Simulation summary

- Pb₄SnS₄Se [R3̄m, rhombohedral], (0001) plane strained biaxially by +1%: r²SCAN (remark: without LO-TO splitting) top zone-centre optical mode 228 1/cm
- InGa₄As₂Sb₃ [Imm2, orthorhombic]: HSE06 electron effective mass m* 0.03 m_e
- CuAl7 [P4/mmm]: PBEsol cell volume per atom 15 A^3/atom
- Hg3STeSe [P21]: LDA ΔEf -0.2 eV/atom
- CdSnSTe [Pmm2]: MS0 cell volume per atom 28 A^3/atom
- TiNbW₂N₄ [Pmm2, orthorhombic]: LDA (remark: doubtful: it includes the strain energy of another functional's geometry) ΔEf -1.5 eV/atom
- YLaCu [Cmcm, orthorhombic]: PBEsol ΔEf 0.0 eV/atom
- Hf₂Mo [Cmcm, orthorhombic]: LAK electronic density of states near the Fermi level (within about 0.2 eV) 1.013 states/eV per atom
- BaTaO3 [Pm-3m]: r²SCAN electron-phonon coupling constant λ 0.229, electron MFP at 300 K 15.59 nm
- W3Al [Pm-3n]: PBEsol calculated band gap 0.0 eV
- Ag₃AlB₈ [P6/mmm, hexagonal], with the lattice vectors of Mg₃AlB₈: HSE06 calculated band gap 0.0 eV
- GaSe [C2/m, monoclinic]: rVV10 ΔEf -0.5 eV/atom; vs experiment: GaSe (P-6m2): formation enthalpy = -0.824 eV/atom (298 K)